Calculated properties

Compound & Space group & Case & Theory & Remark & Result & experiment \\
\hline
ulexite (NaCaB$_{5}$O$_{6}$(OH)$_{6}$·5H$_{2}$O) & - & - & LAK & - & cell parameter a 6.627 Å; b lattice parameter 8.730 Å; unit-cell edge length c 12.768 Å; unit cell angle ∠(b, c) 105.45 °; β angle 90.56 °; angle between the a and b axes 108.64 ° & - \\
rhombohedral tetraboron carbide & - & geometry: r2SCAN & LC-ωPBE & - & computed band gap E$_{g}$ 7.42 eV & band gap 2.09 eV (boron carbide, exact stoichiometry not stated; later revised value) \\
orthorhombic La-4310 & Cmce & - & r2SCAN+D3 & - & m$_{spin}$(Ni) 1.29 Bohr magnetons & - \\
cubic Laves phase GdAl$_{2}$ & - & - & vdW-DF3-opt2 & - & G (polycrystalline average) 61.4 GPa; Young's modulus (isotropic average) 146 GPa; Poisson's ratio of a randomly oriented polycrystal 0.188; stiffness matrix element C11 166 GPa; stiffness matrix element C12 33.8 GPa; stiffness matrix element C13 33.8 GPa & C11 161 GPa, C12 34.92 GPa (4 K, measured elastic constants) \\
fluorite cadmium difluoride & - & - & HSEsol & of the electrons alone, at long wavelengths & refractive index n 1.60; optical birefringence 0.000 & refractive index 1.53 (at 5500 nm) \\
orthorhombic copper cadmium germanium sulfide & - & - & HSE06 & - & atomic volume 20.1 A^3/atom & volume 19.85 Å³/atom (diffraction) \\
rutile magnesium difluoride & - & - & BEEF-vdW & - & atomic volume 11.6 A^3/atom & volume 10.87 Å³/atom (diffraction) \\
indium trichloride & C2/m & - & HSE06 & - & heat of formation -1.25 eV per atom & formation enthalpy -128.4 kcal/mol, or -1.392 eV/atom (298 K) \\
wolframite-type magnesium wolframate & P2/c & geometry: r2SCAN & G₀W₀@r2SCAN, plus r2SCAN's shift by spin-orbit coupling & - & computed lowest direct bandgap 5.42 eV & band gap 4.06 eV (wolframite, monoclinic) \\
Mn5Si3O12 & Ia-3d & - & PET-OMat, Reuss's bound at 300 K, on a structure that the potential relaxed and DFT didn't & - & bulk modulus B$_{0}$ 134 GPa & bulk modulus 151.6 GPa (garnet (blythite), isothermal, high-pressure X-ray diffraction) \\
InF3 & R-3c & - & rev-vdW-DF2 & - & atomic volume 14.7 A^3/atom & volume 15.19 Å³/atom (diffraction) \\
LiEuPSe4 & Ama2 & - & rVV10 & - & cell parameter a 9.827 Å; b lattice parameter 9.928 Å; unit-cell edge length c 7.385 Å & a = 10.559, b = 10.415, c = 6.492 Å (crystal structure refinement, on the paper's own axes) \\
GdC2 & I4/mmm & - & HSEsol & - & m$_{spin}$(Gd) 6.96 Bohr magnetons & - \\
fluorite uranium(IV) oxide & - & - & PET-OMATPES (a learned potential that was trained on r2SCAN), at its own relaxed structure and not DFT's & - & heat of formation -3.69 eV per atom & formation enthalpy -259.2 kcal/mol (fcc cubic) \\
tungsten tetrachloride oxide & I4 & - & BEEF-vdW & - & cell parameter a 8.969 Å; unit-cell edge length c 4.058 Å & a = 8.48, c = 3.99 Å \\
NdAlGe & I41md & - & revTPSS & - & cell parameter a 4.216 Å; unit-cell edge length c 14.670 Å & a = 4.236, c = 14.657 Å (LaPtSi-type tetragonal, 300 K, powder XRD) \\
Cs$_{3}$Cu$_{2}$I$_{5}$ & Pnma & - & r²SCAN & - & cell parameter a 10.295 Å; b lattice parameter 11.753 Å; unit-cell edge length c 14.432 Å & a = 10.147, b = 11.675, c = 14.386 Å (diffraction, on the paper's own axes) \\
C15 Laves phase CeIr$_{2}$ & - & - & HSEsol & - & heat of formation -0.84 eV per atom & - \\
altaite (lead monotelluride) & - & - & HSE06 & - & highest phonon frequency as q → 0 including the nonanalytic term 117 cm^-1; zone-centre longitudinal optic mode frequency 117 cm^-1 & zone-centre LO phonon 112 cm⁻¹ \\
SbF3 & Ama2 & - & MACE-MPA-0 (a learned potential that was trained on PBE), at its own relaxed structure and not DFT's & - & atomic volume 18.8 A^3/atom & volume 16.76 Å³/atom (diffraction) \\
pyrophanite (MnTiO3) & R-3 & - & PBE+U & - & highest phonon frequency as q → 0 including the nonanalytic term 718 cm^-1 & - \\
bixbyite indium sesquioxide & Ia-3 & - & rVV10 & - & cell parameter a 10.323 Å & a = 10.117 Å (bixbyite) \\
CsNbB$_{2}$O$_{6}$ & Pmn2$_{1}$ & geometry: r2SCAN & G0W0 and the Bethe-Salpeter equation, for the lowest exciton, which may be dark or indirect & estimated for the indirect exciton, with the direct one at 4.90 eV & computed optical band gap energy 4.59 eV & - \\
jeppeite (K2Ti6O13) & C2/m & - & B3LYP & - & atomic volume 12.9 A^3/atom & volume 12.73 Å³/atom (diffraction) \\
spinel zinc iron oxide & Fd-3m & - & BLYP & - & heat of formation -1.36 eV per atom & formation enthalpy -1179.1 kJ/mol (cubic, 298 K) \\
BaCuSeF & P4/nmm & - & optB86b-vdW & - & atomic volume 20.2 A^3/atom & - \\
disodium trititanate & P2$_{1}$/m & geometry: r2SCAN & DD-r2SCANH & - & computed band gap E$_{g}$ 5.78 eV & optical gap 3.7 eV (pristine, undoped, UV-vis diffuse reflectance) \\
yttrium nickel borocarbide & I4/mmm & - & RPBE & - & cell parameter a 3.566 Å; unit-cell edge length c 10.517 Å & a = 3.533 Å (diffraction) \\
Rh2Si & Pnma & - & AM05 & - & net magnetization 0.00 μB per atom & - \\
GdFeO3 & Pnma & - & r²SCAN & - & G (polycrystalline average) 85.1 GPa; Young's modulus (isotropic average) 222 GPa; stiffness matrix element C11 287 GPa; stiffness matrix element C13 143 GPa; stiffness matrix element C33 297 GPa; stiffness matrix element C44 90.5 GPa & - \\
Heusler Pd$_{2}$HfAl & Fm-3m & - & revTPSS & - & cell parameter a 6.356 Å & a = 6.376 Å (polycrystal, powder XRD) \\
CrB-type PrNi & - & - & r2SCAN+D4 & - & cell parameter a 3.837 Å; b lattice parameter 10.625 Å; unit-cell edge length c 4.321 Å & a = 3.831, b = 10.543, c = 4.369 Å (diffraction, on the paper's own axes) \\